Computed values

TiTa7 (space group P4/mmm) by PBEsol (remark: without LO-TO splitting) → highest zone-center phonon frequency 211 cm⁻¹
Ca2N2F (space group C2/c) by PBEsol (remark: without LO-TO splitting) → highest zone-center phonon frequency 1270 cm⁻¹
rock-salt indium(II) selenide (space group Fm-3m), +1.5% equibiaxial strain in (001) by r2SCAN (remark: doubtful: the k-mesh, or the interpolation on it, may be too coarse; without LO-TO splitting) → highest zone-center phonon frequency 118 cm⁻¹ [experimental value: unstrained InSe (γ (3R), R3m): highest zone-centre phonon = 225 cm⁻¹ (single crystal, A1 nonpolar mode, Raman scattering)]
Ba2CuTeO6 (space group I4/mmm) by r2SCAN (remark: without LO-TO splitting) → highest zone-center phonon frequency 691 cm⁻¹
V2Cr3 (space group I4/mmm), +1% equibiaxial strain in (110) by r2SCAN (remark: without LO-TO splitting) → highest zone-center phonon frequency 337 cm⁻¹
Nb2V3Fe (space group R-3m), -3% equibiaxial strain in (0001) by SevenNet-l3i5 (machine-learned potential) (remark: without LO-TO splitting) → highest zone-center phonon frequency 373 cm⁻¹
TiMo2Mn (space group F-43m) by MACE-MPA-0 (machine-learned potential) (remark: without LO-TO splitting) → highest zone-center phonon frequency 255 cm⁻¹
RuCu3Al4 (space group P4/mmm) by PBEsol (remark: without LO-TO splitting) → highest zone-center phonon frequency 415 cm⁻¹
CdY2Ag (space group P4/mmm) by MACE-MPA-0 (machine-learned potential) (remark: without LO-TO splitting) → highest zone-center phonon frequency 121 cm⁻¹
Si2CGe (space group Fmm2), under uniaxial strain of -0.8% in the [001] direction by GFN1-xTB (tight binding) (remark: without LO-TO splitting) → highest zone-center phonon frequency 605 cm⁻¹
CdGe2O5 (space group C2/c) by r2SCAN (remark: without LO-TO splitting) → highest zone-center phonon frequency 877 cm⁻¹
Ga4C3 (space group R-3m) by r2SCAN (remark: without LO-TO splitting) → highest zone-center phonon frequency 684 cm⁻¹
In2Al2N3Sb (space group Cm) by PBEsol (remark: without LO-TO splitting) → highest zone-center phonon frequency 685 cm⁻¹
W3Nb (space group Ama2) by PBEsol (remark: without LO-TO splitting) → highest zone-center phonon frequency 289 cm⁻¹
carbon diselenide (CSe2) (space group Pa-3) by vdW-DF2 (remark: without LO-TO splitting) → highest zone-center phonon frequency 1207 cm⁻¹
MgAgCuIn (space group F-43m) by PET-MAD-S 1.6 (machine-learned potential) (remark: without LO-TO splitting) → highest zone-center phonon frequency 222 cm⁻¹
4H-carborundum, -1.5% equibiaxial strain in (11-20) by r2SCAN (remark: without LO-TO splitting) → highest zone-center phonon frequency 960 cm⁻¹ [experimental value: unstrained SiC (3-layer polytype, F-43m): highest zone-centre phonon = 795 cm⁻¹ (Raman)]
Ge2STe3 (space group Cm), +0.8% equibiaxial strain in (001) by rVV10 (remark: doubtful: a label or description may not fit the structure that was computed; without LO-TO splitting) → highest zone-center phonon frequency 339 cm⁻¹
Fr2RbK3H6 (space group Cm) by PBEsol (remark: without LO-TO splitting) → highest zone-center phonon frequency 746 cm⁻¹
In4Al2PN5 (space group P3m1) by PBEsol (remark: without LO-TO splitting) → highest zone-center phonon frequency 708 cm⁻¹
KBrF2 (space group P63/mmc), with the lattice vectors of RbBrF2 by HSE06 (remark: without LO-TO splitting) → highest zone-center phonon frequency 500 cm⁻¹
Ti3RhNi2 (space group P4/mmm) by r2SCAN (remark: without LO-TO splitting) → highest zone-center phonon frequency 271 cm⁻¹
Tl2AlH5 (space group P4/mmm) by HSE12 (remark: without LO-TO splitting) → highest zone-center phonon frequency 1498 cm⁻¹
ScAgSe2 (space group P2/m) by PBEsol (remark: without LO-TO splitting) → highest zone-center phonon frequency 266 cm⁻¹